1. orthorhombic CsLiNpO3 (space group Cmcm, #63): r2SCAN DOS effective mass m_d* of the conduction band 3.9 m_0, effective density of states at the conduction band edge at 300 K 1.9e+20 cm^-3, splitting between the lowest CB and the next like-spin CB 0.07 eV, absolute energy difference between the majority- and minority-spin conduction band edges 0.86 eV, hole effective mass m_h* 13 m_0, hole density-of-states effective mass 10 m_0
2. monoclinic Na2YTiS4 (space group P2/m, #10): HSE06 max abs(m) in Ti atomic spheres 0.85 μ_B
3. orthorhombic C8H8O4W (space group Aea2, #41): r2SCAN+rVV10 V/N 11.1 Å³ per atom [measured: volume = 11.86 Å³/atom (200 K, diffraction)]
4. monoclinic SnO2Se2Cl8 (space group C2/c, #15): r2SCAN+rVV10 theoretical direct band gap with SOC 3.25 eV
5. orthorhombic Zr(SO4)2·4H2O (space group Fddd, #70): r2SCAN+rVV10 shifted to the HSE06 gap direct-transition absorption onset at α = 1 × 10⁴ cm⁻¹ 5.97 eV, theoretical E_onset − E_g 0.12 eV, direct-transition absorption onset at α = 10 × 10⁴ cm⁻¹ 6.44 eV, α at 589 nm (direct transitions only) 0.00 per μm, η_max of an ideal 0.5 μm thick solar cell (direct transitions only) 0.0 %
6. monoclinic TiW4 (space group C2/m, #12): r2SCAN partial DOS of Ti 3d states at E_F per eV and Ti atom 0.85, partial DOS of W 5d states at E_F per eV and W atom 0.35
7. Li2ZnGa (space group F-43m): r2SCAN reflectance dip wavelength 520 nm, minimum reflectance of the dip 5 %
8. triclinic Zn2GaV3O11 (space group P-1, #2): r2SCAN shifted to the HSE06 gap RI at 589 nm (vibration direction 33° from a) 2.11, refractive index at 589 nm in a direction 42° from the b axis 2.19, refractive index at 589 nm in a direction 49° from the b axis 2.20
9. cubic V6CoPt (space group Pm-3, #200): r2SCAN partial DOS of V 3d states at E_F per eV and V atom 0.91, partial DOS of Co 3d states at E_F per eV and Co atom 0.74, partial DOS of Pt 5d states at E_F per eV and Pt atom 0.24
10. MnRhSe4 (space group P2/m): r2SCAN+rVV10 average Bader charge of Mn 1.12 e, average Bader charge of Rh 0.33 e, average Bader charge of Se -0.36 e
11. triclinic Tl4GeSiSe6 (space group P1, #1): r2SCAN+rVV10 effective mass of electrons at an angle of 7° to [01−1] 0.37 m_0, effective mass of electrons at an angle of 25° to [1−1−1] 0.63 m_0, effective mass of electrons at an angle of 9° to [111] 0.90 m_0
12. HfZr2TiN (space group P4/mmm): r2SCAN real dielectric function ε_1(633 nm) 0.49, imaginary part of the dielectric constant at a wavelength of 633 nm 21
13. monoclinic Y5W2O12 (space group C2/m, #12): r2SCAN+U bulk modulus 173 GPa
14. monoclinic HfTiNb2C4 (space group P2/m, #10): r2SCAN unscreened plasma energy of the conduction electrons 5.61 eV, lowest principal unscreened plasma frequency 5.50 eV, lowest plasmon excitation energy 22.53 eV, α_s (opaque sample) 48 %, VLT (10 nm film) 44 %, spectral extent of optical hyperbolicity 0.00 eV
15. tetragonal TaSiSe (space group P4/nmm, #129): r2SCAN+rVV10 first-neighbor distance r(Si–Si) 2.41 Å, closest Ta–Si contact distance 2.61 Å, closest Ta–Se contact distance 2.72 Å
16. orthorhombic ScPd8Al2 (space group Immm, #71): r2SCAN free-carrier plasma frequency 4.12 eV, root mean square (RMS) electron velocity on the Fermi surface 5.62 ×10⁵ m/s, bulk resistivity × electron mean free path 17.6 ×10⁻¹⁶ Ω m², ω_p,min 3.75 eV, maximum plasma frequency 4.42 eV, resistivity × MFP along the best axis 15.8 ×10⁻¹⁶ Ω m²